DFT results

r2SCAN gives hexagonal titanium silicon carbide (Ti₃SiC₂) [P6₃/mmc, #194] an atomic volume of 12.0 Å³ per atom. Measurements on it find a volume of 11.96 Å³/atom (diffraction). r2SCAN gives tetragonal LuSF [P4/nmm, #129] an atomic volume of 15.3 Å³ per atom. In experiments on LuSF (R-3m), the volume is 18.72 Å³/atom (diffraction). r2SCAN predicts that trigonal Pt₂GaSn₂ [P-3m1, #164] has an atomic volume of 20.0 Å³ per atom. r2SCAN gives rhombohedral BaYS₂ [R-3m, #166] an atomic volume of 26.1 Å³ per atom. r2SCAN gives Na3BaLaO4 [P21/m] an atomic volume of 17.0 Å³ per atom. r2SCAN predicts that tetragonal Pd₄Bi [I4/m, #87] has an atomic volume of 16.7 Å³ per atom. PBEsol gives tetragonal Ba₃Sc₂O₅S [P4/mmm, #123] an atomic volume of 17.4 Å³ per atom. r2SCAN+rVV10 predicts that orthorhombic RbGe₂F₅ [Ima2, #46] has an atomic volume of 19.2 Å³ per atom. r2SCAN+rVV10 gives tetragonal TlAl₄As₃S₂ [P-4m2, #115] an atomic volume of 22.9 Å³ per atom. r2SCAN+rVV10 gives Ba2PdBi [Fm-3m] an atomic volume of 34.1 Å³ per atom. r2SCAN+rVV10 gives cubic Ni₃Ga₇ [Im-3m, #229] an atomic volume of 14.5 Å³ per atom. r2SCAN gives orthorhombic HeY₃Zr₅C₇ [Pmmm, #47] an atomic volume of 14.3 Å³ per atom. r2SCAN gives Li3Mg2SbTe2 [R3m] an atomic volume of 25.7 Å³ per atom. PBE predicts that tetragonal CuZnTe₂ [I-42d, #122] has an atomic volume of 27.5 Å³ per atom. r2SCAN+rVV10 gives tetragonal potassium tetrafluoropalladate(II) (K₂PdF₄) [P4/mmm, #123] (no spin) an atomic volume of 17.6 Å³ per atom. r2SCAN+rVV10 gives trigonal K₂SrO₂ [P-3m1, #164] an atomic volume of 19.4 Å³ per atom. r2SCAN gives hexagonal Hf₄OS [P6₃/mmc, #194] an atomic volume of 17.3 Å³ per atom. r2SCAN gives tetragonal LaPt₃P [P4/nmm, #129] an atomic volume of 18.5 Å³ per atom. r2SCAN predicts that monoclinic Na₄CO₄ [C2/c, #15] has an atomic volume of 11.2 Å³ per atom. PBE gives NaCl-type lanthanum antimonide an atomic volume of 35.1 Å³ per atom. In experiments on LaSb (Fm-3m), the volume is 34.35 Å³/atom (diffraction). BEEF-vdW gives AcIrGaSn2 [P4/nmm] an atomic volume of 25.1 Å³ per atom. r2SCAN predicts that MoIrPd [P2/m] has an atomic volume of 14.8 Å³ per atom. r2SCAN predicts that LaAl4 [I4/mmm] has an atomic volume of 21.2 Å³ per atom. r2SCAN predicts that rhombohedral GaAl₃O₆ [R3, #146] has an atomic volume of 8.8 Å³ per atom. r2SCAN gives tetragonal ThRu₂P₂ [I4/mmm, #139] an atomic volume of 17.0 Å³ per atom. r2SCAN gives orthorhombic BaCu₅S₄ [Imm2, #44] an atomic volume of 17.6 Å³ per atom. r2SCAN gives orthorhombic SmNi₄Sb [Cmmm, #65] an atomic volume of 15.2 Å³ per atom. r2SCAN predicts that rhombohedral Al₂V₂Re₂O₁₅ [R-3, #148] has an atomic volume of 15.6 Å³ per atom. r2SCAN+rVV10 gives tetragonal PbSi₂O₆ [P4₂/mnm, #136] an atomic volume of 9.6 Å³ per atom. r2SCAN gives hexagonal W₂CO₂ [P-6m2, #187] an atomic volume of 11.3 Å³ per atom. r2SCAN predicts that UAl3 [Pm-3m] has an atomic volume of 19.7 Å³ per atom. In the lab, it shows a volume of 19.23 Å³/atom (diffraction). PBEsol gives antiperovskite Mn3GaC [Pm-3m] an atomic volume of 10.6 Å³ per atom. Experimentally, it has a volume of 11.83 Å³/atom (diffraction).